Task: estimate the r2SCAN result for alpha-Ta2C (P-3m1).
Answer: calculated band gap 0.00 eV
When it is measured, the band gap is 0 eV (a metal, no gap).

Q: What does r2SCAN give for Sr2Cu2O5 (Pmma, no. 51)?
A: The formation energy is -1.75 eV/atom.

Q: What does r2SCAN+rVV10 give for NiCoO2F (P-1, no. 2)?
A: The net magnetic moment is 0.00 μB/atom.

Task: estimate the r2SCAN+rVV10 result for Rb2CuVS4 (Fddd, no. 70).
Answer: bulk modulus 25 GPa

Task: estimate the PBE result for LaOBr (lanthanum oxybromide) (P4/nmm, no. 129).
Answer: volume 24.7 Å³/atom
Measurements on it find a volume of 21.31 Å³/atom (diffraction).

Task: estimate the r2SCAN+D4 result for C3O3N3Cl3 (trichloroisocyanuric acid) (C2, no. 5).
Answer: net magnetic moment 0.00 μB/atom

Task: estimate the HSE06 result for La2CuSbS5 (Ima2, no. 46).
Answer: calculated band gap 2.01 eV
In the lab, it shows a band gap of 2.06 eV.

Task: estimate the r2SCAN result for Li5ZrN3 (Imm2, no. 44).
Answer: density 2.97 g/cm³ and cohesive energy 4.03 eV/atom

Task: estimate the r2SCAN result for Hg3O2Cl2 (I213, no. 199).
Answer: density 7.12 g/cm³ and cohesive energy 1.88 eV/atom
Experimentally, Hg3O2Cl2 (black monoclinic, P21/c) has a density of 8.53 g/cm³.

Q: What does r2SCAN+rVV10 give for AsSeI (C2/m, no. 12)?
A: The volume is 29.1 Å³/atom.
In experiments on AsSeI (P21/c), the volume is 30.09 Å³/atom (diffraction).

Task: estimate the r2SCAN result for kesterite Ag2FeSnS4.
Answer: formation energy -0.39 eV/atom
Measurements on Ag2FeSnS4 (I-42m) find a formation enthalpy of -322.1 kJ/mol (298 K, solid-state EMF).

Task: estimate the r2SCAN+rVV10 result for BaNiSb (P-6m2, no. 187).
Answer: formation energy -0.70 eV/atom